First-principles data

When Ca₃Rh₄Ga₄ (I-43m) is calculated with r2SCAN meta-GGA, the contribution of {100} to the surface area of the equilibrium crystal shape (ECS) is 0.0 %.

We ran r2SCAN meta-GGA on ZrNiBC (P4/nmm) and found that its enthalpy of formation is -0.7 eV per atom.

When the (031) face of La₂Sc₃Ga₄ (P2₁/c) is calculated with r2SCAN+rVV10, the surface energy per unit area is 1.4 J m-2.

We ran r2SCAN meta-GGA on monoclinic NiP₂ and found that its cell volume per atom is 15 Å³/atom. In experiments on it, the volume is 14.59 Å³/atom (diffraction).